DFT results

We ran MEAM (force field) on Fe7Co [P-6m2] and found that its lowest optical phonon frequency at Γ (imaginary shown as negative) is 46.36 1/cm.

We ran PBEsol on Ba2TiMoO6 [P4/mmm] (-3.6% uniaxial strain along [110]) and found that its strain averaged over the two transverse directions is 1.010 %.

Experimentally, Ta (Im-3m) at ambient pressure has a band gap of 0 eV (a metal, no gap). When Ta [Im-3m] (at 2 GPa) is calculated with revPBE, the calculated band-gap energy is 0.0 eV.

When Ti3NbCo8 [R3m] is calculated with MACE-MPA-0 (machine-learned potential), the lowest optical phonon frequency at Γ (imaginary shown as negative) is 63.21 1/cm.

When Sn3CdO4 [P4mm] is calculated with HSE06, the calculated smallest valence-to-conduction band gap at the same k-point is 1.968 eV.

We ran PBEsol on Mg3SeTe2 [I-4m2] and found that its ρ is 3.657 g/cm³, its ⟨dNN⟩ is 2.690 angstrom, its a is 4.453 angstrom and its average nearest-neighbor distance at the 4-coordinate Mg site is 2.717 angstrom.

We ran RPBE on SnSi2O6 [C2] and found that its formation energy is -2.1 eV/atom.

When Hf4Sn2CN [P-3m1] is calculated with PBE, the calculated band-gap energy is 0.0 eV.

When Cu4OS [P-43m] is calculated with PBE+U, the electron effective mass is 0.48 m0.

We ran PBEsol on Zn2Hg2Se3Te [Pm] (at 8 GPa) and found that its calculated band-gap energy is 0.4 eV.

When GeSi7 [P-4m2] is calculated with HSE06@PBE, the calculated smallest valence-to-conduction band gap at the same k-point is 1.216 eV.

When YAuCu4 [F-43m] (+1.5% biaxial strain in the (001) plane) is calculated with PBE, the volume per atom is 15 A^3/atom.

When MnSe [R-3m] (+1.5% biaxial strain in the (0001) plane, other dimensions held) is calculated with PBEsol, the magnetic moment is 0.0 μB/atom.

When ordered HgTe0.5S0.5 [Ima2] is calculated with TPSS (remark: doubtful: it includes the strain energy of another functional's geometry), the formation energy is 0.1 eV/atom.

When PbAg2ZrTe4 [Cmm2] is calculated with PBE, the formation energy is -0.4 eV/atom.

When Si2GeSn [P3m1] (-1.5% biaxial strain in the (0001) plane) is calculated with PBEsol, the volume per atom is 23 A^3/atom.